Simulation summary

* ordered In0.5Ga0.5S0.5Se0.5, atomically thin sheet: HSE06@PBE theoretical band gap 2.81 eV
* ordered LiTa0.5Nb0.5O3 (space group C2), uniaxially strained by +3% along [001]: PET-MAD-S 1.6 (machine-learned potential) energy difference ΔE with respect to the unstrained lattice 3.381 meV/atom, uniaxial stress (tension positive) 2.957 GPa
* 2H-WSe2 (space group P63/mmc), -3.6% uniaxial strain along [0001]: DFT (LDA) lowest zone-center optical phonon frequency (negative if imaginary) 32.68 cm-1
* Sn5Si7 (space group Cm), on the lattice of Ge5Si7: DFT-PBEsol average nearest-neighbor distance 2.340 Å, avg. NN distance at the Sn site (4 neighbors) 2.501 Å
* Ni4AuCuSn2 (space group Amm2), +0.5% uniaxial strain along [100]: DFT-PBEsol maximum distance from Cu to its first-shell neighbors 2.807 Å, mean transverse strain ε_trans -0.193 %
* SnPbSeTe (space group P4/mmm), under biaxial strain of +2.4% in the (001) plane: WC V/N 31.9 Å³/atom
* SnZr2Sr3O9 (space group P4/mmm): MACE-MPA-0 (machine-learned potential) incompressibility 148 GPa
* CuNi (space group P-6m2), constrained to the NiPt lattice: revPBE (remark: doubtful) magnetization M 0.13 μ_B/atom
* ordered NaTa0.5Nb0.5O3 (space group R-3), under uniaxial strain of -3% in the [0001] direction, other dimensions fixed: r²SCAN+rVV10 electron band mass 0.53 m0
* ordered Hf0.5Zr0.5N (space group P-6m2), under biaxial strain of +3% in the (11-20) plane: revTPSS (remark: doubtful) average vF 4.673 10⁵ m/s
* ZrMoN2 (space group P-6m2), -1.5% biaxial strain in the (0001) plane: r²SCAN+rVV10 mean density of states in a window of roughly ±0.2 eV centred on EF 0.208 states/eV per atom
* Ga2Se2Te (space group R3m): LDA (VWN) mean density of states in a window of roughly ±0.2 eV centred on EF 0.303 states/eV per atom
* calcium chloride (space group Fm-3m), under biaxial strain of +3% in the (001) plane: HSE06+D3(BJ) theoretical minimum direct energy gap 6.115 eV [experimental value: unstrained CaCl2 (Pnnm): band gap = 10.5 eV (single crystal, XPS and quantum yield)]
* ordered SnS0.5Se1.5, atomically thin sheet: DFT (r2SCAN) hole effective mass (harmonic mean over directions) 0.433 m0
* Mg5Ge3O8 (space group Cm), pressurized to 1 GPa: DFT (LDA) (remark: doubtful: the cell isn't fully relaxed) hole effective mass (harmonic mean over directions) 2.310 m0
* Ag3Cu3N2 (space group P-4m2), +1.5% uniaxial strain along [110]: PET-OMat-S (machine-learned potential) energy difference ΔE with respect to the unstrained lattice 0.485 meV/atom, uniaxial stress (tension positive) 0.615 GPa
* Zn3Ni2Rh7C3 (space group Pmma): DFT-PBE largest local spin magnetic moment μ_spin 0.550 μ_B
* TaSc (space group P4/mmm): PW91 mean density of states in a window of roughly ±0.2 eV centred on EF 1.273 states/eV per atom
* fcc copper: EAM (force field) Hill shear modulus 46.16 GPa, E_VRH 124.7 GPa, elastic stiffness constant C11 167.4 GPa, elastic stiffness constant C12 124.5 GPa, elastic stiffness constant C44 76.58 GPa [experimental value: shear modulus = 46 GPa (fcc), Young's modulus = 117 GPa (fcc), C11 = 168.4 GPa (fcc), C12 = 121.4 GPa (A1, single crystal, 298 K, adiabatic), C44 = 75.4 GPa (at room temperature, by averaging published measurements, on single crystals)]
* ordered WS1.5Se0.5, atomically thin sheet, uniaxial strain of -0.5% in the sheet plane, transverse to the shortest primitive vector: DFT (r2SCAN) (remark: doubtful) conduction band minimum below the vacuum level 3.48 eV
* ordered CdS0.25Se0.5Te0.25 (space group Pmm2), uniaxially strained by -1% along [010]: PET-OMAD-S (machine-learned potential) energy difference ΔE with respect to the unstrained lattice 0.389 meV/atom, uniaxial stress (tension positive) -0.435 GPa
* ordered Ge0.2Si0.8 (space group R-3m), uniaxially strained by +0.75% along [1-100]: DFT-PBE c-axis length 47.72 Å, ρ 2.910 g/cc, average nearest-neighbor distance 2.374 Å, minimum distance from Ge to its nearest neighbors 2.403 Å, maximum distance from Ge to its first-shell neighbors 2.485 Å, mean transverse strain ε_trans -0.148 %
* ordered Sn0.5Ge0.5O2 (space group Cmmm), under biaxial strain of +2% in the (001) plane: GLLB-SC theoretical band gap 2.23 eV
* SiZrO4 (space group Cmmm): SevenNet-0 (machine-learned potential) (remark: without LO-TO splitting) highest-frequency Γ mode without LO–TO splitting 828 cm-1 [experimental value: SiZrO4 (zircon, tetragonal, I41/amd): highest zone-centre phonon = 1008 cm⁻¹ (Raman spectroscopy)]
* AlYIn2N4 (space group I-42m): PET-MAD-S 1.6 (machine-learned potential) heat of formation -0.83 eV atom⁻¹
* ordered SnS1.25Te0.5Se0.25, atomically thin sheet, biaxial in-plane strain ε = -0.5%: MACE-MPA-0 (machine-learned potential) energy difference ΔE with respect to the unstrained lattice 0.494 meV/atom, mean normal membrane stress (tension positive) -0.378 N/m
* ScTiLa2O6 (space group P4/mmm): vdW-DF-C09 theoretical band gap 0.00 eV
* ThNa2F6 (space group P-62m): SevenNet-0 (machine-learned potential) elastic stiffness constant C44 22.20 GPa, Voigt-Reuss-Hill Poisson ratio ν_VRH 0.319, polycrystalline longitudinal elastic wave velocity vl 3.820 km s⁻¹, transverse wave speed cT in a polycrystalline solid 1.970 km s⁻¹, Debye characteristic temperature from elastic data 275.0 K
* AlGa2PAs2 (space group P3m1), under uniaxial strain of +2.4% in the [0001] direction, other dimensions fixed: DFT-PBE (remark: without LO-TO splitting) highest-frequency Γ mode without LO–TO splitting 392 cm-1
* Nb5HfN6 (space group C2/m), uniaxially strained by -3.6% along [100]: DFT (r2SCAN) mean density of states in a window of roughly ±0.4 eV centred on EF 0.321 states/eV per atom
* tellurium-I: DFT-PBEsol (remark: doubtful) elastic stiffness constant C44 58.22 GPa, Voigt-Reuss-Hill Poisson ratio ν_VRH 0.256, polycrystalline longitudinal elastic wave velocity vl 3.659 km s⁻¹, transverse wave speed cT in a polycrystalline solid 2.097 km s⁻¹, Debye characteristic temperature from elastic data 217.3 K [experimental value: C44 = 31.2 GPa (trigonal, single crystal, constant electric field), Poisson's ratio = 0.33 (hexagonal), longitudinal speed of sound = 2610 m/s (hexagonal, 293 K), transverse speed of sound = 1.41 km/s (polycrystal, 98% dense, ultrasonic pulse-echo), Debye temperature = 153 K (low-temperature value)]
* FeTiPb2O6 (space group P4/mmm): DFT-PBEsol incompressibility 172 GPa